First-principles data

With GW (G₀W₀@LDA), we obtain for HfSnS$_3$Se in P3m1 (+1.2% axial strain in the [1$\bar{1}$00] direction) a calculated VBM–CBM gap of 1.0 eV.
Calculations on BaMg2Bi2 in P-3m1 with DFT (PBEsol) yield a calculated direct band gap of 0.577 eV.
With AM05, we obtain for K2CuFeBr6 in P4/mmm a mean atomic volume of 28 Å³ per atom.
Calculations on a sheet of InTe (on the lattice of InSe) with DFT (PBE) yield an EA of 3.8 eV.
With DFT (PBEsol), we obtain for Ba$_2$FeNbO$_6$ (barium iron niobate) in Amm2 (FM state) a calculated VBM–CBM gap of 0.0 eV.
With PW91, we obtain for a sheet of GeSb2SeTe3 (-1.2% biaxial strain in its plane) (remark: doubtful) an EA of 4.4 eV.
With r2SCAN meta-GGA, we obtain for Ti$_2$CSn MAX phase a lowest ω$_{opt}$(Γ) (< 0 if imaginary) of 70.54 cm-1.
With DFT-LDA, we obtain for Sn$_3$Zn$_2$O$_5$ in R$\bar{3}$m (remark: doubtful: it includes the strain energy of another functional's geometry) a ΔH$_f$ of -1.2 eV atom⁻¹.
Calculations on AuAlTeSe in P4/nmm with MACE-MPA-0 (machine-learned potential) yield an incompressibility of 43 GPa.
Calculations on Ni2SeO in P4/mmm with DFT (PBEsol) (remark: doubtful) yield a net magnetic moment μ of 0.1 μ_B/atom.
Calculations on GeTi$_3$O$_8$ in P$\bar{4}$m2 with GFN1-xTB (tight binding) (remark: doubtful: it relaxed to a cell whose proportions differ from the given one's by over 8%) yield a mean atomic volume of 10 Å³ per atom.
With PET-MAD-S 1.6 (machine-learned potential), we obtain for HfZr6CN6 in Cm (remark: without LO-TO splitting) a highest phonon wavenumber at q = 0 (without LO–TO splitting) of 570 cm-1.
With r2SCAN+rVV10, we obtain for SnAl$_2$HfO$_6$ in P4/mmm a ΔH$_f$ of -2.7 eV atom⁻¹.
With DFT (PBE), we obtain for BaSrTiPbO$_6$ in Pmm2 a calculated VBM–CBM gap of 1.2 eV.
Experimentally, unstrained LiCl (rock-salt, Fm-3m) has a density of 2.068 g/cm³ (298 K). Calculations on rock-salt lithium chloride (+2% equibiaxial strain in (110)) with DFT (PBEsol) yield a density of 2.110 g/cm^3, an average nearest-neighbor distance of 2.543 Å, a min. Li–1NN distance of 2.543 Å, a maximum first-shell Li–neighbour separation r$_{max}$ of 2.581 Å and a strain along the (110) plane normal of -1.028 %.
With DFT (PBEsol), we obtain for pyrite-type palladium diantimonide (-1% axial strain in the [110] direction) a N(E) within ~0.4 eV of E$_F$ of 0.335 states/eV per atom, a strain energy of 0.580 meV/atom and a longitudinal stress in uniaxial tension (+) or compression (−) of -0.781 GPa.
With DFT (PBEsol), we obtain for PbGe2Se3 in Immm a ΔH$_f$ of -0.3 eV atom⁻¹.
Calculations on TiTaCSi in R3m with SevenNet-0 (machine-learned potential) (remark: without LO-TO splitting) yield a highest phonon wavenumber at q = 0 (without LO–TO splitting) of 596 cm-1.
Calculations on Na$_2$CdGeO$_4$ in Pmm2 with DFT (PBEsol) (remark: without LO-TO splitting) yield a highest phonon wavenumber at q = 0 (without LO–TO splitting) of 596 cm-1.
With PET-MAD-S 1.6 (machine-learned potential), we obtain for CuAlTi2O6 in R3 a mean atomic volume of 10 Å³ per atom.
With DFT (PBE), we obtain for SnWO$_5$ in Pmn2$_1$ (+0.8% axial strain in the [001] direction) an a-axis length of 3.805 Å, a lattice parameter b of 3.888 Å, a unit-cell edge length c of 13.77 Å, a density of 6.236 g/cm^3, an average nearest-neighbor distance of 1.902 Å and a min. W–1NN distance of 1.791 Å.
Calculations on Mn$_3$Fe$_2$O$_5$ in R$\bar{3}$m with MACE-MPA-0 (machine-learned potential) (remark: without LO-TO splitting) yield a highest phonon wavenumber at q = 0 (without LO–TO splitting) of 479 cm-1.
With DFT (PBE), we obtain for a sheet of Sc2Se2Te (-1.5% biaxial strain in its plane) (remark: doubtful) an EA of 5.0 eV.
With DFT (PBE), we obtain for FePtPdNi in Pmmm (-2.4% equibiaxial strain in (010)) a net magnetic moment μ of 1.2 μ_B/atom.
With DFT (PBE), we obtain for AgAu$_2$ in Immm (-4.5% equibiaxial strain in (001)) a calculated VBM–CBM gap of 0.0 eV.
Experimentally, RuAl (Pm-3m) at ambient pressure has a volume of 13.39 Å³/atom (diffraction). With PET-MAD-S 1.6 (machine-learned potential), we obtain for CsCl-type ruthenium aluminide (3 GPa) a mean atomic volume of 13 Å³ per atom.
Calculations on Hf$_2$TiMoSi$_2$ in P2$_1$/m (-1.2% equibiaxial strain in (010)) with DFT (PBE) yield a maximum first-shell Hf–neighbour separation r$_{max}$ of 3.115 Å and a strain along the (010) plane normal of 1.343 %.
With RPBE, we obtain for CeAuSn in P63mc a N(E) within ~0.2 eV of E$_F$ of 2.378 states/eV per atom, a spin polarization near the Fermi level of 95.37 % and a maximum site-projected spin moment of 0.777 μ_B.
With DFT (PBE), we obtain for Ga$_5$BAs$_6$ in Cm a density of 5.083 g/cm^3, an average nearest-neighbor distance of 2.324 Å, an a-axis length of 6.860 Å, a lattice parameter b of 11.90 Å, a unit-cell edge length c of 6.858 Å and an angle between the a and c axes of the conventional cell of 109.3 degrees.
Calculations on L12 Fe$_3$Pd with PET-OMat-S (machine-learned potential) yield a lowest ω$_{opt}$(Γ) (< 0 if imaginary) of 132.0 cm-1.
With DFT (PBEsol), we obtain for Sb$_2$GaP$_3$ in Imm2 (remark: doubtful) a unit-cell edge length c of 4.144 Å.
Calculations on Bi$_4$Se$_3$Te$_3$ in Pm (+0.5% equibiaxial strain in (001)) with PBE+D3 (remark: doubtful: the k-points may have missed a band edge, or a crossing of bands) yield an effective mass of electrons of 0.12 m₀.